Task: estimate the DFT (PBEsol) result for SrMg2Sn2 in I4/mmm (remark: without LO-TO splitting).
Answer: top zone-centre optical mode 301 cm-1

Q: What does r2SCAN meta-GGA give for gold gallium selenide (AuGaSe2) in P42/m, #84 (remark: without LO-TO splitting)?
A: The top zone-centre optical mode is 284 cm-1.

Task: estimate the r2SCAN meta-GGA result for SrHfO3 in R-3 (remark: without LO-TO splitting).
Answer: top zone-centre optical mode 665 cm-1

Q: What does MACE-MPA-0 (machine-learned potential) give for TiAgAl intermetallic in P63/mmc, #194 (remark: without LO-TO splitting)?
A: The top zone-centre optical mode is 301 cm-1.

Q: What does rev-vdW-DF2 give for TaCu3 intermetallic in Pm-3m, #221 (remark: without LO-TO splitting)?
A: The top zone-centre optical mode is 171 cm-1.

Task: estimate the r²SCAN+D3(BJ) result for CsMgSbBr6 in P312, #149 (under 3 GPa pressure) (remark: without LO-TO splitting).
Answer: top zone-centre optical mode 273 cm-1

Task: estimate the r2SCAN meta-GGA result for Si3CO8 in C2 (remark: without LO-TO splitting).
Answer: top zone-centre optical mode 1229 cm-1

Task: estimate the r2SCAN meta-GGA result for lithium sodium tantalum sulfide (Li2NaTaS4) in P-42m, #111 (remark: without LO-TO splitting).
Answer: top zone-centre optical mode 451 cm-1

Task: estimate the HSE06 hybrid DFT result for Pt3Pd intermetallic in Pm-3m, #221 (remark: without LO-TO splitting).
Answer: top zone-centre optical mode 209 cm-1

Q: What does DFT (PBEsol) give for calcium magnesium sulfide (CaMgS2) in P4/mmm, #123 (remark: without LO-TO splitting)?
A: The top zone-centre optical mode is 320 cm-1.

Q: What does PET-OMAD-S (machine-learned potential) give for Cr3Si-type Nb3Pt (remark: without LO-TO splitting)?
A: The top zone-centre optical mode is 268 cm-1.

Q: What does HSE06 hybrid DFT give for BaAu intermetallic in R-3m, #166 (lattice parameters set to BaIr values) (remark: without LO-TO splitting)?
A: The top zone-centre optical mode is 128 cm-1.

Q: What does r2SCAN meta-GGA give for ScTeSe in Cm (remark: without LO-TO splitting)?
A: The top zone-centre optical mode is 246 cm-1.

Q: What does GFN1-xTB (tight binding) give for In2Al2NP3 in Pmm2, #25 (remark: without LO-TO splitting)?
A: The top zone-centre optical mode is 450 cm-1.

Q: What does rVV10 give for Ti2S3Te in P3m1, #156 (remark: without LO-TO splitting)?
A: The top zone-centre optical mode is 356 cm-1.

Task: estimate the rigid-ion Morse (force field) result for strontium calcium scandium oxide (SrCaSc4O8) in F-43m, #216 (+2.25% equibiaxial strain in (110), other strain components zero) (remark: without LO-TO splitting).
Answer: top zone-centre optical mode 750 cm-1

Task: estimate the DFT (PBEsol) result for 9R-ZnS (remark: without LO-TO splitting).
Answer: top zone-centre optical mode 337 cm-1
In the lab, ZnS (F-43m) shows a highest zone-centre phonon of 277 cm⁻¹ (Raman scattering at room temperature).

Task: estimate the SevenNet-l3i5+D3(BJ) (machine-learned potential) result for magnesium zinc sulfide (Mg4ZnS5) in R3m, #160 (remark: without LO-TO splitting).
Answer: top zone-centre optical mode 418 cm-1

Q: What does DFT (PBEsol) give for LiTaIrAl intermetallic in F-43m, #216 (remark: without LO-TO splitting)?
A: The top zone-centre optical mode is 457 cm-1.

Task: estimate the DFT (PBEsol) result for indium gallium nitride (In2GaN3) in Cmc21, #36 (remark: without LO-TO splitting).
Answer: top zone-centre optical mode 638 cm-1

Q: What does DFT (PBEsol) give for WTiGeSi3 in P4/mmm (remark: without LO-TO splitting)?
A: The top zone-centre optical mode is 381 cm-1.

Q: What does DFT (PBEsol) give for IrPdAl4 in C2/m (remark: without LO-TO splitting)?
A: The top zone-centre optical mode is 423 cm-1.

Q: What does SevenNet-l3i5+D3(BJ) (machine-learned potential) give for AgBiOSe in P4/nmm, #129 ((110)-plane biaxial strain: -1.5%) (remark: without LO-TO splitting)?
A: The top zone-centre optical mode is 453 cm-1.

Q: What does PET-OMAD-S (machine-learned potential) give for ZrGe2 in Fddd (on the lattice of TaGe2) (remark: without LO-TO splitting)?
A: The top zone-centre optical mode is 324 cm-1.